Simulation summary

Q: What does DFT-HSE06 give for the scandium gallium aluminum nitride Sc2Ga3AlN6 in No. 65?
A: The enthalpy of formation is -0.89 eV atom⁻¹.

Task: estimate the DFT-PBEsol result for the vanadium carbide V3C2 in No. 63.
Answer: lowest zone-center optical phonon frequency (negative if imaginary) 193.4 1/cm

Q: What does DFT-r2SCAN give for a (100) slab of intermetallic Co3PtNi2 (around 11 Å in thickness, indices relative to the ordered structure's axes, outermost Ni exchanged for Fe)?
A: The WF is 4.23 eV.

Task: estimate the DFT-PBEsol result for calcium metavanadate in No. 15 (remark: doubtful).
Answer: mh* (harmonic average over directions) 2.934 m₀

Task: estimate the r²SCAN+D3(BJ)-ATM result for In2Ga3P2Sb3 in No. 8.
Answer: enthalpy of formation -0.26 eV atom⁻¹

Task: estimate the DFT-HSE06 result for lead incorporated on the arsenic sublattice in HfTiAsP in No. 164 (substitution level 1/8).
Answer: DOS within ~0.4 eV of EF 0.281 states/eV per atom

Task: estimate the DFT-PBEsol result for double perovskite Ba2CoWO6.
Answer: unit cell dimension a 8.021 Å
Experiment gives Ba2CoWO6 (Fm-3m) a = 8.103 Å (diffraction).

Task: estimate the MACE-MPA-0+D3(BJ) (machine-learned potential) result for the (100) surface of CaInO2Cl in C2/m (21.6 Å film).
Answer: surface energy 0.84 J/m^2

Q: What does DFT-HSE06 give for the gold indium antimonide AuInSb in No. 216 (remark: doubtful: it includes the strain energy of another functional's geometry)?
A: The enthalpy of formation is -0.07 eV atom⁻¹.

Task: estimate the AM05 result for tin incorporated on the gallium sublattice (site 2 of 6) in Ga6P5Sb in No. 156 (substitution level 1/24) (remark: doubtful).
Answer: net spin magnetization integrated over the cell 0.415 Bohr magnetons and maximum atom-resolved spin moment 0.042 Bohr magnetons

Task: estimate the MS0 result for a (0001) slab of iron (thickness ≈ 8 Å, In substituted for the outermost Fe).
Answer: magnetization M 1.05 μB per atom

Q: What does DFT-PBEsol give for a neutral O vacancy (next to 3 Sc and 3 Zn) in Sc2Zn2O5 in P-3m1 (36-atom cell, from the pure elements)?
A: The E_f is 4.96 eV.

Q: What does DFT-PBEsol give for a neutral yttrium vacancy in magnesium yttrium scandium selenide MgY3Sc3Se8 in No. 166 (30 atoms per supercell, pure elements as reference)?
A: The E_f is 2.03 eV.

Q: What does DFT-r2SCAN give for the (001) surface plane of aluminium phosphide in No. 136 (15.6 Å thick layer)?
A: The electron affinity is 3.68 eV.

Task: estimate the DFT-PBEsol result for the (001) surface of BaIr4Si4 in I4/m (4.1 Å film).
Answer: WF 4.25 eV

Task: estimate the mBEEF result for nitrogen incorporated on the carbon sublattice (next to 6 Zr) in hafnium zirconium carbide HfZr3C4 in No. 166 (substitution level 1/16).
Answer: substitutional energy -2.27 eV

Task: estimate the r²SCAN+D3(BJ) result for copper incorporated on the zinc sublattice in magnesium tin zinc oxide Mg2SnZnO4 in No. 25 (substitution level 1/4).
Answer: substitutional energy 1.94 eV

Task: estimate the DFT-r2SCAN result for Hg substituting for In in Ca2Au3InAl4 in P-4m2 (1 in 4).
Answer: DOS within ~0.4 eV of EF 0.387 states/eV per atom

Q: What does rMS-RPBEl give for intermetallic V8Mo3 in No. 12?
A: The DOS within ~0.4 eV of EF is 1.195 states/eV per atom.

Q: What does DFT-PBEsol give for a neutral scandium vacancy in lanthanum scandium zirconium arsenide La2ScZrAs4 in No. 10 (periodic cell with 32 atoms)?
A: The DOS within ~0.4 eV of EF is 0.294 states/eV per atom.

Task: estimate the r²SCAN-L result for intermetallic SrIn5 in No. 216.
Answer: DOS within ~0.4 eV of EF 0.557 states/eV per atom

Q: What does DFT-r2SCAN give for the zirconium molybdenum tungsten silicide Zr4MoW3Si4 in No. 12?
A: The Mo–neighbour distance averaged over the 8 closest atoms is 2.688 Å and the W–neighbour distance averaged over the 8 closest atoms is 2.676 Å.

Q: What does r²SCAN-L give for intermetallic Sc8MgZn3Ga4 in No. 221 (remark: doubtful: it includes the strain energy of another functional's geometry)?
A: The formation energy referenced to the Fm-3m phases of Sc2ZnGa and Sc2MgGa is -0.966 meV atom⁻¹.

Task: estimate the DFT-HSE06 result for LaFeSi2 in Cmcm.
Answer: calculated VBM–CBM gap 0.00 eV

Task: estimate the r²SCAN+SOC result for the (110) surface of ThSe in Pm-3m (20.4 Å film).
Answer: WF 2.42 eV

Task: estimate the DFT-r2SCAN result for intermetallic MnFe2Ni3 in No. 12.
Answer: enthalpy of formation 0.00 eV atom⁻¹

Task: estimate the DFT-PBEsol result for a (001) slab of intermetallic CaCo4Sn6 (~9 Å thick, indexed on the ordered crystal's axes).
Answer: calculated VBM–CBM gap 0.00 eV

Q: What does PET-OMat-S+D3(BJ) (machine-learned potential) give for Li2HCl in R-3m?
A: The C44 is 24.33 GPa, the Voigt-Reuss-Hill Poisson ratio ν_VRH is 0.226, the polycrystalline P-wave velocity is 6.298 km s⁻¹, the transverse wave speed cT in a polycrystalline solid is 3.749 km s⁻¹ and the Debye temperature from elastic constants is 535.7 K.

Q: What does r²SCAN+D4 give for Li3PSe4 in I-42m?
A: The enthalpy of formation is -0.88 eV atom⁻¹.

Q: What does r²SCAN+rVV10 give for the (10-10) surface plane of intermetallic ZnIr2Sn2 in No. 164 (11.3 Å thick layer)?
A: The surface energy is 1.88 J/m^2.

Q: What does DFT (LDA) give for a sheet of VPt3S2Se6 in Pm (2 layers)?
A: The magnetization M is 0.07 μB per atom.

Q: What does DFT-PBEsol give for the (010) surface of Ti6VRh5 in Cmmm (19.3 Å film)?
A: The WF is 4.47 eV.